trigonal Cs₃As₅O₉ (P31m) by PBE => enthalpy of formation -1.44 eV/atom
CdHgSbCl (P3m1) by PBE => enthalpy of formation -0.25 eV/atom
tetragonal LaIn₂Sn (P4/mmm) by TPSS (remark: doubtful: it includes the strain energy of another functional's geometry) => enthalpy of formation -0.58 eV/atom
hexagonal YFeCo₃C (P6/mmm) by PBE => enthalpy of formation -0.19 eV/atom
Ho4CoCd (F-43m) by PBE => enthalpy of formation -0.26 eV/atom
ferroelectric LiNbO₃ by r²SCAN => enthalpy of formation -2.86 eV/atom [measured: formation enthalpy = -1342 kJ/mol, or -2.782 eV/atom (rhombohedral, powder, 298 K, oxide melt solution calorimetry with thermochemical cycle)]
Sc2Al3BN6 (P3m1) by PBE => enthalpy of formation -1.15 eV/atom
LiLaI4 (Pmc21) by LDA => enthalpy of formation -1.71 eV/atom
HfNb3O8 (P-42m) by SevenNet-l3i5 (machine-learned potential) => enthalpy of formation -2.59 eV/atom
Hf2ZrVSi4 (Pmm2) by PET-MAD-S 1.6 (machine-learned potential) => enthalpy of formation -0.43 eV/atom
orthorhombic Zr₂SnSiO₈ (Pmmm) by SevenNet-0 (machine-learned potential) => enthalpy of formation -2.59 eV/atom
TiSe₂, 2D sheet by r2SCAN+rVV10 (remark: doubtful: it includes the strain energy of another functional's geometry) => enthalpy of formation -1.22 eV/atom
tetragonal Li₂PbIn (I4/mmm) by PET-MAD-S 1.6 (machine-learned potential) => enthalpy of formation -0.33 eV/atom
HoCrB4 (Pbam) by PBE => enthalpy of formation -0.68 eV/atom
Heusler MnRh₂Ge (Fm-3m) by PBE => enthalpy of formation -0.43 eV/atom
tetragonal AgCuAl₆ (P4/mmm) by PET-OMAD-S (machine-learned potential) => enthalpy of formation 0.00 eV/atom
trigonal Ta₅MoN₆ (P-31m) by PBE => enthalpy of formation -0.86 eV/atom
C15 TiCo2 (Fd-3m) by PBEsol => enthalpy of formation -0.35 eV/atom
monoclinic Ge₂Bi₂Se₂Te₃ (Cm) by PET-OMat-S (machine-learned potential) => enthalpy of formation -0.17 eV/atom
monoclinic In₅Al₂GaTe₈ (C2) by PET-OMat-S (machine-learned potential) => enthalpy of formation -0.34 eV/atom
Gd4Pd4Ge3 (C2/c) by PBE+U => enthalpy of formation -0.87 eV/atom
orthorhombic AgHgS (Cmcm) by AM05 => enthalpy of formation 0.05 eV/atom
orthorhombic SnGeO₄ (Cmmm) by r²SCAN => enthalpy of formation -1.83 eV/atom
hexagonal Y₄As₂Te₃ (P-6m2) by LDA => enthalpy of formation -0.97 eV/atom